Calculated properties

monoclinic Sc₂GaAl₃N₆ (C2/m, monoclinic), C2/m order with 43% unlike pairs / PET-OMAD-S (machine-learned potential) / volume: 9.5 Å3/atom
monoclinic Ge₂Sb₂Se₂Te₃ (Cm, monoclinic), +1% uniaxial strain along [100] / DFT (PBEsol) / volume: 28.6 Å3/atom
Ga2TeS (Fmmm), at 3 GPa / DFT (PBEsol) / volume: 21.8 Å3/atom
Ga8P7As (Cm) / GFN1-xTB (tight binding) / volume: 23.8 Å3/atom
trigonal CdCo₂Zn₇O₁₀ (P3m1, trigonal) / PBE+U / volume: 12.8 Å3/atom
orthorhombic HfSi₃CGe₃ (Pmm2, orthorhombic) / DFT (PBEsol) / volume: 19.3 Å3/atom
hexagonal Hf₅CoSn₃ (P6₃/mcm, hexagonal) / DFT (PBEsol) / volume: 19.9 Å3/atom
α-quartz silicon dioxide, +3% biaxial strain in the (11-20) plane / DFT (PBE) / volume: 14.2 Å3/atom; vs measured: unstrained SiO2 (P3221): volume = 12.56 Å³/atom (298 K, diffraction)
hexagonal Cu₂BiBr (P6̄m2, hexagonal) / PET-OMat-S (machine-learned potential) / volume: 21.1 Å3/atom
orthorhombic ZrWMo (Imma, orthorhombic), +0.5% biaxial strain in the (001) plane / EAM (force field) / volume: 18.5 Å3/atom
Ba2BiNbO6 (P4/mmm), at 8 GPa / PET-MAD-S 1.6 (machine-learned potential) / volume: 14.8 Å3/atom
Sr2TiCrO6 (P4/mmm), -1.5% biaxial strain in the (001) plane / DFT (PBE) / volume: 11.6 Å3/atom